Computed values

Crystal	Space group	Case	Method	Calculated energy band gap [eV]	lab value
MoSeTe	P6̄m2	+1.2% biaxial strain in the (0001) plane	HSE03	0.66	-
Tl₂BiSbTe₄	C2/m	-	revTPSS	0.31	-
AuInSTe	R3m	-	PBE	0.00	-
GaAl₃N₄	P3m1	+0.8% uniaxial strain along [0001]	HSE06@PBE	4.63	Al0.75Ga0.25N (alloy, wurtzite, P63mc): band gap 5.25 eV (film, 300 K, deep-UV photoluminescence)
Co₃NiB₂	Fmm2	+1.5% uniaxial strain along [010]	vdW-DF-cx	0.00	-
Nb₄TaVC₂N₄	Cm	+2% uniaxial strain along [100], other dimensions held	r2SCAN+rVV10	0.00	-
lithium hydride	Fm3̄m	+1% uniaxial strain along [111]	PBE	2.99	-
Hf₂ZrTiO₈	C222	-	PBE	3.09	-
ZrSSe	-	sheet	GFN1-xTB (tight binding)	0.77	-
AsTaO₄	Cmmm	-	HSE06@PBE	1.85	-
gamma-Si3N4	Fd-3m	+0.5% biaxial strain in the (001) plane	r²SCAN	3.78	unstrained Si3N4 (γ, spinel, Fd-3m): band gap 5.05 eV (direct)
Zr₂HfSnTe₈	P2/m	-	WC	0.00	-